Crystal & Space group & Method & V/N [Å³/atom] & measured \\
\hline
Fe2AlCo3 & P-3m1, No. 164 & PET-OMat-S (machine-learned potential) & 12 & - \\
CuCo & P4/mmm, No. 123 & EAM (force field) & 11 & - \\
PdNiSi2 & Pmc21 & DFT (PBEsol) & 13 & - \\
SnCdCu2Te4 & Fmm2, No. 42 & PET-OMAD-S (machine-learned potential) & 30 & - \\
SnGeTe2 & Cm, No. 8 & DFT (r2SCAN) & 30 & - \\
pseudobrookite-type Ti2MgO5 & - & DFT (PBEsol) & 11 & volume 11.37 Å³/atom (diffraction) \\
CuNi3 & I4/mmm, No. 139 & DFT (PBE) & 11 & - \\
NiCoP2 & Pmma, No. 51 & DFT (PBE) & 12 & - \\